Simulation summary

Calculations on Al2Cu5Rh in R-3m, #166 with PBE yield a V/N of 12.8 Å3/atom.
With r²SCAN, we obtain for Au2ZrLi in Fm-3m, #225 (under an applied pressure of 2 GPa) a V/N of 17.5 Å3/atom.
Calculations on HgSiNP in P3m1, #156 (uniaxial strain ∥ [11-20]: +1.5%) with PET-OMat-S (machine-learned potential) yield a V/N of 17.8 Å3/atom.
With PBEsol, we obtain for α-elemental tin in Fd-3m, #227 (under an applied pressure of 2 GPa) a V/N of 33.5 Å3/atom. Measurements on Sn (Fd-3m) at ambient pressure find a volume of 34.19 Å³/atom (diffraction).
With LDA, we obtain for ReWS4 in P-6m2, #187 a V/N of 16.6 Å3/atom.
Calculations on Nb4TaC5 in C2/m, #12 (uniaxial strain ∥ [010]: -1.5%) with PET-OMAD-S (machine-learned potential) yield a V/N of 10.9 Å3/atom.
Calculations on Cd4SSe2Te in Pm, #6 (+2% equibiaxial strain in (001)) with PBEsol yield a V/N of 29.2 Å3/atom.
Calculations on AlGa3P2As2 in Pm, #6 (-1.6% equibiaxial strain in (001)) with PBE yield a V/N of 21.7 Å3/atom.
With r²SCAN, we obtain for β-tritin tetranitride a V/N of 16.7 Å3/atom.
Calculations on PdCoSi2 in P21, #4 (+1.6% equibiaxial strain in (001)) with PBE yield a V/N of 12.7 Å3/atom.
Calculations on SnMg2SiN4 in I-4, #82 with PET-OMat-S+D3(BJ) (machine-learned potential) yield a V/N of 12.2 Å3/atom.
With PBEsol, we obtain for NbTiCrN3 in P3m1, #156 (remark: doubtful) a V/N of 9.4 Å3/atom.
Calculations on BaSrRu2O6 in Amm2 with PBEsol yield a V/N of 12.4 Å3/atom.
Calculations on SnHfSr2O6 in P4/mcc, #124 with MACE-MPA-0 (machine-learned potential) yield a V/N of 13.8 Å3/atom.
With PBE+D3(BJ), we obtain for NbF5 (niobium(V) fluoride) in I4/m, #87 a V/N of 14.6 Å3/atom. When NbF5 (C2/m) is measured, the volume is 14.72 Å³/atom (diffraction).
Calculations on Ga3Co2Ir in P4/mmm, #123 with r²SCAN (remark: doubtful) yield a V/N of 12.4 Å3/atom.
With MACE-MPA-0 (machine-learned potential), we obtain for SnGa2Ti2Ge in P4mm, #99 (-2.4% equibiaxial strain in (001)) a V/N of 17.4 Å3/atom.
Calculations on spinel trisilicon tetranitride with PET-OMat-S+D3(BJ) (machine-learned potential) yield a V/N of 8.3 Å3/atom. Experiment gives Si3N4 (P63/m) a volume of 10.40 Å³/atom (295 K, diffraction).
Calculations on Mo2S3Te in P3m1 with PBE+D3(BJ) yield a V/N of 18.8 Å3/atom.
Calculations on SnPbBa2O6 in P4/mmm, #123 with SevenNet-l3i5 (machine-learned potential) yield a V/N of 15.6 Å3/atom.
With PBE, we obtain for Mo2SbS2 in P21/m (-2% uniaxial strain along [001]) a V/N of 19.1 Å3/atom. In experiments on unstrained Mo2SbS2 (P21/m), the volume is 18.68 Å³/atom (diffraction).
With PBEsol, we obtain for Li2TaNbO6 in C2/m (+1.2% uniaxial strain along [100]) a V/N of 12.0 Å3/atom.
Calculations on InN (indium mononitride) in P63/mmc, #194 with PET-OMAD-S (machine-learned potential) yield a V/N of 13.0 Å3/atom. Measurements on InN (P63mc) find a volume of 15.39 Å³/atom (diffraction).
With SevenNet-0 (machine-learned potential), we obtain for Co6MoW in P-6m2, #187 (uniaxial strain ∥ [11-20]: +3%) a V/N of 11.7 Å3/atom.